When Ag3SbO4 (P4_122, no. 91) is calculated with r2SCAN, the Vzz(Sb) is 4.44 ×10²¹ V/m², the electric field gradient asymmetry η at the antimony nucleus is 0.08, the size of the Sb NMR quadrupolar coupling CQ is 58.3 MHz and the max. NQR freq. (Sb) is 17.5 MHz. We ran r2SCAN+rVV10 on TiRbCsSe2S (C2/m, no. 12) and found that its Vzz(Cs) is -3.30 ×10²¹ V/m², its electric field gradient asymmetry η at the cesium nucleus is 0.50, its size of the Cs NMR quadrupolar coupling CQ is 0.274 MHz, its max. NQR freq. (Cs) is 0.057 MHz, its Vzz(Rb) is -2.64 ×10²¹ V/m² and its electric field gradient asymmetry η at the rubidium nucleus is 0.61. When Cr6CN3 (P1, no. 1) is calculated with r2SCAN, the Vzz(C) is 0.79 ×10²¹ V/m² and the electric field gradient asymmetry η at the carbon nucleus is 0.11. We ran r2SCAN on strontium sulfate (SrSO4) (I4_1/a, no. 88) and found that its Vzz(Sr) is -1.02 ×10²¹ V/m², its electric field gradient asymmetry η at the strontium nucleus is 0.00, its size of the Sr NMR quadrupolar coupling CQ is 7.54 MHz, its max. NQR freq. (Sr) is 1.26 MHz, its Vzz(S) is 0.148 ×10²¹ V/m² and its electric field gradient asymmetry η at the sulfur nucleus is 0.00. As measured, SrSO4 (Pnma) has a field gradient asymmetry of 0.7 (for Sr, by solid-state NMR, on a powder), a quadrupole coupling of 28.3 MHz (for Sr, for ⁸⁷Sr, by solid-state NMR, on a powder) and a field gradient asymmetry of 0.84 (for S, give or take 0.1, by solid-state NMR).